SrV2O6 in C2/c
functional: r2SCAN
V/N: 17.8 A^3/atom
lab value: SrV2O6 (Pnma): volume 12.49 Å³/atom (diffraction)

NaCdSb in P4/nmm
functional: r2SCAN
unit-cell parameter a: 4.639 Å
unit-cell edge length c: 7.693 Å

ZrIrPt2 in P4/mmm, Na substituting for Zr, 1 in 8
functional: r2SCAN
energy of substitution: 3.92 eV

Pt3Ag7 in Pmm2, (110) surface plane, 9.2 Å slab
functional: r2SCAN
remark: doubtful
electronic density of states near the Fermi level (within about 0.2 eV): 0.464 states/eV per atom

MgLa2InN in P4/mmm, iron-for-magnesium substitution, 1 in every 6 substituted
functional: HSE06
energy of substitution: 0.66 eV

MoCoNi2 in I4/mmm, (100) surface plane, 8.7 Å slab
functional: HSE06
electronic density of states near the Fermi level (within about 0.2 eV): 0.546 states/eV per atom

CsBr, (10-10) thin film, ~13 Å thick, outermost Cs replaced by K
functional: HSE06
ionization potential: 6.18 eV

TaMo10 in C2/m, neutral tantalum antisite on the molybdenum site (site 3 of 5), 33-atom supercell
functional: HSE06
electronic density of states near the Fermi level (within about 0.4 eV): 0.402 states/eV per atom

orthorhombic LaGaO3 in Pnma, As substituting for Ga, 1 in 8
functional: HSE06
computed maximum gap around the Fermi energy: 4.024 eV
computed energy of the lowest unoccupied state relative to the highest occupied state: 4.024 eV
lab value: undoped LaGaO3 (orthorhombic perovskite, Pnma): band gap 4.4 eV

LaRu2Ge2 in I4/mmm
functional: WC
remark: doubtful: it includes the strain energy of another functional's geometry
E_f: -0.65 eV per atom

Mn3Fe3Ni4 in P4/mmm, (110) surface plane, 6.9 Å slab
functional: HISS
computed energy gap: 0.00 eV

Ti3Ir2Zn3 in P-62m, (10-10) surface plane, 6.0 Å slab
functional: HSE06
electronic density of states near the Fermi level (within about 0.2 eV): 0.520 states/eV per atom

lisiguangite (CuPtBiS3), cadmium-for-copper substitution, dopant: Cd, 12.5%
functional: HSE06
computed maximum gap around the Fermi energy: 1.252 eV
computed energy of the lowest unoccupied state relative to the highest occupied state: 0.000 eV

Ca3LaPd4 in P4/mmm, strontium-for-lanthanum substitution, 1 in every 4 substituted
functional: r2SCAN
unit-cell parameter a: 3.571 Å
unit-cell edge length c: 14.04 Å
average bond length at the dopant site (8 nearest neighbors): 3.212 Å
change in average atomic volume: -0.076 %

MnIr3 in I4/mmm, neutral vacancy on the manganese sublattice, supercell size: 32 atoms, chemical potential limit: Mn-rich
functional: r2SCAN
defect formation enthalpy ΔHf: 2.72 eV

Ti5Se4 in I4/m
functional: LDA
electronic density of states near the Fermi level (within about 0.4 eV): 0.799 states/eV per atom

Sr3Ag3Zn7Ga in P1, pair in the close arrangement
functional: HSE12s
electronic density of states near the Fermi level (within about 0.4 eV): 0.378 states/eV per atom

Ba2YO3F in P4/nmm
functional: HSE06
unit-cell parameter a: 4.367 Å
unit-cell edge length c: 13.63 Å
density: 5.501 g/cm^3
mean nearest-neighbour (NN) spacing: 2.347 Å
minimum interatomic distance: 2.170 Å

K2Na2CuPdS4 in Cm
functional: AM05
remark: doubtful: it includes the strain energy of another functional's geometry
energy of mixing ΔE_mix (reference states: KNaPdS2 and KNaCuS2, both in space group Cmc21): 1.539 meV per atom

Ti3Ga, (111) thin film, ~9 Å thick, outermost Ga replaced by Al
functional: WC
electronic density of states near the Fermi level (within about 0.2 eV): 1.188 states/eV per atom
spin polarisation in the vicinity of the Fermi level: 10.60 %
maximum atom-resolved spin moment: 0.416 μB

HfRu2FeC in P4/mmm, neutral vacancy on the hafnium sublattice, 30-atom supercell
functional: PBEsol
average outward displacement of the defect's nearest neighbors: 0.022 Å
maximum host-atom displacement Δr_max: 0.072 Å

EuAuAs in P63/mmc, (11-20) surface, 4.4 Å film
functional: HSE06
ionization potential: 4.16 eV

K4In4AsP3 in P1
functional: r2SCAN
E_f: -0.54 eV per atom

Pt3Cu2Al3 in P4mm, cobalt-for-copper substitution (next to 8 Al and 4 Pt), 1 in every 8 substituted
functional: r2SCAN+rVV10
remark: doubtful
energy of substitution: -0.32 eV